Simulation summary

* ZrGeO4 (space group I41/a, No. 88), +4.5% equibiaxial strain in (001): CHGNet 0.3.0 (machine-learned potential) volume per atom 11.4 Å3/atom; vs expt.: unstrained ZrGeO4 (I41/a): volume = 10.41 Å³/atom (diffraction)
* In2GaAlAs3P (space group Cm, No. 8), -1% equibiaxial strain in (001): MACE-MPA-0+D3(BJ) (machine-learned potential) volume per atom 24.7 Å3/atom
* In4AlN5 (space group I-4m2, No. 119): HSE volume per atom 14.3 Å3/atom
* Ta2ZrCN2 (space group Pm): r²SCAN volume per atom 12.3 Å3/atom